Formula	Space group	Theory	Static relative permittivity	experimental value
Cd3O2S	Cc	r2SCAN	12	-
S2TeY2	Immm	r2SCAN and r2SCAN+rVV10	13	-
CaGaO(BO3)	Ccc2	r2SCAN	7	-
HO2Yb	P21/m	r2SCAN and HSE06	16	-
Cu8Fe2O21P4	C2	r2SCAN+U and HSE06	12	-
Cs2GeSe3	C2/m	r2SCAN and r2SCAN+rVV10	7	-
AsAuTe	Pca21	r2SCAN and r2SCAN+rVV10	20	-
CaO9Ti4	P4/n	r2SCAN	11	-
PbZr3O8	I-42m	r2SCAN	74	-
Mn3WO6	R-3	r2SCAN+U and HSE06	30	-
rock-salt BrK	Fm-3m	r2SCAN and r2SCAN+rVV10	5	static permittivity = 4.66
CClLa2N3	Cmmm	r2SCAN	16	-
4H-AlN	P63mc	r2SCAN	8	AlN (4-layer polytype, P63mc): static permittivity = 8.3 (crystalline ALD film on 4H-SiC, Al/N = 1.2 by XPS, MIS capacitor)
Ba2O3Sr	P-3m1	r2SCAN	36	-
Bi2MnPdO6	R3	r2SCAN+U and HSE06	41	-
gillespite-type CrO10Si4Sr	-	r2SCAN+U and HSE06	6	-
ScVO4	Cmcm	r2SCAN	13	-
cubic GaN	-	r2SCAN	10	static permittivity = 9.3 (zincblende)
hexagonal H3O3Y	-	r2SCAN	19	-
BaLi2MnO8V2	P-3	r2SCAN+U and HSE06	10	-
CuNi2O8P2	P-1	r2SCAN+U and HSE06	7	-
DyNaS2	R-3m	r2SCAN	13	-
BaCu2O4Sr	Amm2	r2SCAN and HSE06	13	-
Tb3GaO6	Cmc21	r2SCAN	13	-
O4Pb3	Pbam	r2SCAN	23	O4Pb3 (P42/mbc): static permittivity = 20 (powder, 300 K, dielectric measurement)
GeP4Sr4	P-43n	r2SCAN and r2SCAN+rVV10	15	-
CuS7SiSm3	P63	r2SCAN	15	-
BeS2Zn	Pna21	r2SCAN	8	-
InScTe3	Cmc21	r2SCAN and r2SCAN+rVV10	15	-
SrRh2(P2O7)2	P-1	r2SCAN	8	-
RhSbTe	P213	r2SCAN	30	-
F3ORbV	Pbam	r2SCAN+U and HSE06	6	-